With r2SCAN meta-GGA, we obtain for Si3B2N6 (R-3c) a V/N of 9.3 Å³/atom.

Calculations on Sc4B (P-3m1, no. 164) with r2SCAN meta-GGA yield a V/N of 21.6 Å³/atom.

Calculations on Al2O3 (P4/m, no. 83) with r2SCAN meta-GGA yield a V/N of 11.1 Å³/atom. When Al2O3 (R-3c) is measured, the volume is 8.53 Å³/atom (diffraction).

Calculations on Zr2SnS6 (C2/m) with r2SCAN+rVV10 yield a V/N of 23.1 Å³/atom.

With r2SCAN meta-GGA, we obtain for Mg4Si (I4/mmm) a V/N of 22.6 Å³/atom.

With r2SCAN+U+rVV10, we obtain for MgCr(CO3)2 (P2_1/c, no. 14) a V/N of 9.6 Å³/atom.

Calculations on Ni2TiSiO6 (P21/c) with r2SCAN+U yield a V/N of 10.5 Å³/atom.

Calculations on Ge2WSe7 (Pc, no. 7) with r2SCAN+rVV10 yield a V/N of 28.4 Å³/atom.